{"compound": "Si4H", "system": "2D slab", "method": "PBE", "calculated band gap [eV]": 0.98}
{"compound": "Cd2HgS3", "space_group": "Cmc21", "method": "PBEsol", "formation energy from the elements [eV/atom]": -0.48}
{"compound": "Hf2CN", "space_group": "No. 123", "method": "AM05", "average volume per atom [Å3/atom]": 11.7}
{"compound": "ordered In0.5Ga0.5S0.5Se0.5", "space_group": "No. 160", "method": "PBE+D3(BJ)", "bulk modulus B [GPa]": 31}
{"compound": "NaGaTe2", "space_group": "No. 140", "system": "(101) facet, 13.0-Å-thick slab", "method": "PBEsol", "CBM depth below vacuum [eV]": 4.13}
{"compound": "Mo3SeS5", "space_group": "Cm", "method": "vdW-DF-cx", "harmonic average of the effective mass of holes over crystal directions [m_0]": 0.723}
{"compound": "FeCo2Pt", "space_group": "No. 12", "system": "(010) facet, 7.7-Å-thick slab", "method": "LDA", "work function [eV]": 4.88}
{"compound": "AlVC2", "space_group": "No. 156", "system": "Al-site Zn (4-fold site), (0001) biaxial strain ε∥ = +2% (ordered-cell indexing), 25% Zn", "method": "PBE", "D(E) averaged from about 0.4 eV below to about 0.4 eV above EF [states/eV per atom]": 0.372}
{"compound": "MgZnSc4S8", "space_group": "F-43m", "method": "r2SCAN", "effective mass of electrons [m_0]": 0.40}
{"compound": "tetragonal ferrous telluride", "system": "neutral Te vacancy, calculated in a cell of 32 atoms", "method": "rev-vdW-DF2", "D(E) averaged from about 0.4 eV below to about 0.4 eV above EF [states/eV per atom]": 0.792, "spin polarization near the Fermi level [%]": 1.24, "net μ_spin per cell [Bohr magnetons]": 32.47, "highest spin magnetic moment among all atomic sites [Bohr magnetons]": 2.267}
{"compound": "sphalerite-type cadmium(II) telluride", "method": "PBEsol", "average volume per atom [Å3/atom]": 33.9, "observed": "volume 34.01 Å³/atom (diffraction)"}
{"compound": "Co2RhIr", "space_group": "No. 25", "method": "PET-OMat-S (machine-learned potential)", "Hill shear modulus [GPa]": 109.5, "Hill-averaged Young's modulus [GPa]": 267.5, "frequency of the highest optical mode at Γ in the computed cell [1/cm]": 250.9, "formation energy referenced to the Pmm2 phases of Co3Ir and Rh3Ir [meV per atom]": 6.453}
{"compound": "ThSb", "space_group": "Fm-3m", "system": "(001) surface, 9.4 Å film", "method": "r2SCAN+rVV10", "D(E) averaged from about 0.2 eV below to about 0.2 eV above EF [states/eV per atom]": 0.569}
{"compound": "lithium aluminum tetrabromide", "space_group": "No. 65", "system": "(100) facet, 8.4-Å-thick slab", "method": "PBEsol", "ionization potential (IP) [eV]": 6.18}
{"compound": "ordered Sn0.5Ge0.5O2", "space_group": "No. 14", "system": "(001) facet, 9.8-Å-thick slab", "method": "PBEsol", "average nearest-neighbor distance [angstrom]": 1.886, "distance between the top and bottom atomic planes of the slab [angstrom]": 9.334, "shortest interatomic distance d_min [angstrom]": 1.796}
{"compound": "Ge3C", "space_group": "P-6m2", "system": "(11-20) surface, 5.4 Å film", "method": "r2SCAN", "D(E) averaged from about 0.2 eV below to about 0.2 eV above EF [states/eV per atom]": 0.239}
{"compound": "trirutile magnesium antimonate", "system": "(100) facet, 4.7-Å-thick slab", "method": "PBE0@PBE", "calculated minimum direct band gap [eV]": 4.222, "observed": "bulk MgSb2O6 (P42/mnm): optical gap 4.3 eV (powder, optical)"}
{"compound": "TaMoS4", "space_group": "No. 187", "system": "neutral Ta-on-Mo antisite defect, 24-atom supercell, referenced to the pure elements", "method": "optB86b-vdW", "remark": "doubtful: it includes the strain energy of another functional's geometry", "defect formation enthalpy ΔHf [eV]": -0.49}
{"compound": "ordered ZrMo1.5W0.5N3", "space_group": "No. 8", "method": "BLYP", "remark": "doubtful: it includes the strain energy of another functional's geometry", "formation energy referenced to the Cmc21 phases of ZrMo2N3 and ZrW2N3 [meV per atom]": -1.668}
{"compound": "D022 vanadium trialuminide", "method": "PBEsol", "calculated band gap [eV]": 0.00}
{"compound": "RhTe2", "space_group": "Pnnm", "method": "PBEsol", "lattice parameter a [angstrom]": 5.410, "unit-cell edge length b [angstrom]": 6.429, "unit-cell edge length c [angstrom]": 4.089, "density ρ [g/cm³]": 8.362, "average nearest-neighbor distance [angstrom]": 2.649, "shortest interatomic distance d_min [angstrom]": 2.649, "observed": "RhTe2 (pyrite, Pa-3): density 8.84 g/cm³ (polycrystal)"}
{"compound": "ordered Mg0.25Cd0.25Hg0.25Zn0.25Te", "space_group": "No. 82", "system": "neutral Zn-on-Mg antisite defect, calculated in a cell of 32 atoms", "method": "LDA", "calculated maximum bandgap in the neighbourhood of the Fermi energy [eV]": 0.631, "calculated E_LUMO − E_HOMO [eV]": 0.631}
{"compound": "rock-salt strontium monosulfide", "space_group": "No. 225", "system": "(001) facet, 14.8-Å-thick slab", "method": "HSEsol", "calculated band gap [eV]": 3.24, "observed": "bulk SrS (Fm-3m): band gap 4.32 eV (an indirect gap, at an unstated temperature)"}
{"compound": "Mg2SnBr6", "space_group": "No. 12", "method": "PET-OMat-S+D3(BJ) (machine-learned potential)", "lowest optical-branch frequency at the BZ center (negative for an imaginary mode) [1/cm]": 38.84}